First-principles data

Q: What does r2SCAN+D3(BJ)-ATM give for orthorhombic Ca2O5RbTa (Immm, orthorhombic) (remark: doubtful)?
A: The hole mass (harmonic mean over directions) is 2.128 m_e.

Task: estimate the MS2 result for rhombohedral BrCsIK (R3m, rhombohedral) (-1% strain applied along the [0001] axis).
Answer: theoretical band gap 4.52 eV

Task: estimate the r2SCAN result for hexagonal C2SeSnTi4 (P-6m2, hexagonal).
Answer: resistivity from phonons at 300 K (in the basal plane) 21.39 μΩ cm, electron-phonon coupling constant λ 0.303 and electrons' mean free path at 300 K 7.160 nm

Task: estimate the RS-DDH result for tetragonal CaPb4Te5 (I4/mmm, tetragonal).
Answer: theoretical band gap 1.23 eV

Task: estimate the PBEsol result for triclinic Hg2MnS2Se2Zn (P1, triclinic) (+3% (001) biaxial strain, out-of-plane dimension fixed).
Answer: net magnetic moment 0.00 μB/atom

In the lab, AgCNS (C2/c) shows a = 8.774, b = 7.972, c = 8.182 Å (X-ray diffraction, on the paper's own axes). In the lab, AgCNS (C2/c) at ambient pressure shows a density of 3.746 g/cm³.
Q: What does PBEsol give for monoclinic AgCNS (C2/c, monoclinic) (pressure: 4 GPa)?
A: The lattice constant a is 8.189 Å, the lattice constant b is 7.662 Å, the lattice constant c is 7.756 Å, the density is 4.530 g/cm³, the mean distance to the nearest neighbour is 1.518 Å and the shortest distance from C to its first shell of neighbours is 1.171 Å.

Task: estimate the LDA result for trigonal N2TaV (P31m, trigonal) (lattice parameters set to TaNbN2 values) (remark: doubtful).
Answer: density of states within about 0.4 eV of the Fermi level 0.315 states/eV per atom

Task: estimate the LDA result for trigonal Rh3SbZn2 (P-3m1, trigonal).
Answer: theoretical band gap 0.00 eV

Task: estimate the r2SCAN result for orthorhombic AgAlScSn (Pmmm, orthorhombic) (lattice parameters set to ScAgGaSn values).
Answer: lowest optical phonon at the zone centre (negative if imaginary) 62.64 cm⁻¹, electron-phonon coupling constant λ 0.278 and electrons' mean free path at 300 K 13.40 nm

Task: estimate the WC result for cubic AlAuZr (F-43m, cubic) (remark: without LO-TO splitting).
Answer: highest zone-center phonon frequency 257 cm-1

Task: estimate the optB88-vdW result for HgCd3O4 (Pmmm) (-1.5% uniaxial strain along [010]).
Answer: energy relative to the unstrained cell 1.028 meV/atom and uniaxial stress, positive in tension -1.612 GPa

Task: estimate the WC result for tetragonal Nb2Zn (I4/mmm, tetragonal).
Answer: volume 16.4 Å³/atom

Task: estimate the r2SCAN result for MgNi3Ag2 (P-3m1) (on the lattice of MgPd3Ag2) (remark: without LO-TO splitting).
Answer: highest zone-center phonon frequency 217 cm-1

Task: estimate the PBEsol+DMFT result for tetragonal Co2MnSe4Zn (P-42m, tetragonal).
Answer: largest lasting moment of a d shell in the paramagnet 4.654 μB and largest instantaneous moment of a d shell 4.689 μB

Task: estimate the BLYP result for Pt2Zn2Ga (P-3m1) (remark: doubtful: it relaxed to a cell whose proportions differ from the given one's by over 8%).
Answer: density of states within about 0.2 eV of the Fermi level 0.364 states/eV per atom

When unstrained N4Sn3 (γ, spinel, Fd-3m) is measured, the band gap is 1.6 eV (direct, approximate).
Q: What does r2SCAN give for orthorhombic N4Sn3 (Pnma, orthorhombic) (lattice parameters set to Zr3N4 values)?
A: The theoretical band gap is 0.62 eV.

Q: What does r2SCAN give for HfTiMoZn (P4mm)?
A: The density of states within about 0.2 eV of the Fermi level is 0.864 states/eV per atom, the mean Fermi velocity is 3.519 10⁵ m/s, the Drude plasma energy (mean over directions) is 4.520 eV, the Drude plasma energy (in the basal plane) is 4.893 eV, the Drude plasma energy (along c) is 3.661 eV and the resistivity times mean free path, ρλ (mean over directions) is 9.925 10⁻¹⁶ Ω m².

Experimentally, O3Re (Pm-3m) at ambient pressure has a volume of 13.02 Å³/atom (diffraction).
Q: What does PBEsol give for cubic O3Re (pressure: 12 GPa)?
A: The volume is 12.6 Å³/atom.

Experiment gives MgMoO4 (C2/m) a volume of 13.23 Å³/atom (293 K, diffraction).
Task: estimate the r2SCAN result for monoclinic MgMoO4 (C2/c, monoclinic).
Answer: volume 11.3 Å³/atom

Q: What does PBEsol+DMFT give for Zr2PdAs3 (P-4m2)?
A: The largest lasting moment of a d shell in the paramagnet is 0.011 μB, the largest instantaneous moment of a d shell is 0.793 μB and the mass enhancement of the quasiparticles is 1.008.

Task: estimate the r2SCAN result for trigonal MoN2Si (P3m1, trigonal).
Answer: formation energy -0.73 eV/atom

Q: What does r2SCAN give for orthorhombic HgLaS2 (Pmma, orthorhombic) (lattice parameters set to LaAuS2 values)?
A: The density of states within about 0.2 eV of the Fermi level is 0.617 states/eV per atom.

Task: estimate the r2SCAN result for rhombohedral Ge5SSe2Te2 (R3m, rhombohedral) (+1% (0001) biaxial strain).
Answer: lattice constant a 4.044 Å, lattice constant c 52.89 Å, density 5.377 g/cm³, mean distance to the nearest neighbour 2.695 Å, shortest distance from Te to its first shell of neighbours 2.781 Å and longest distance from Te to its first shell of neighbours 3.275 Å

Task: estimate the PBEsol result for hexagonal N6Nb2TiZr3 (P-6m2, hexagonal).
Answer: lowest optical phonon at the zone centre (negative if imaginary) 76.02 cm⁻¹, resistivity from phonons at 300 K (in the basal plane) 69.13 μΩ cm, resistivity from phonons at 300 K (along c) 22.12 μΩ cm, electron-phonon coupling constant λ 0.499 and electrons' mean free path at 300 K 3.910 nm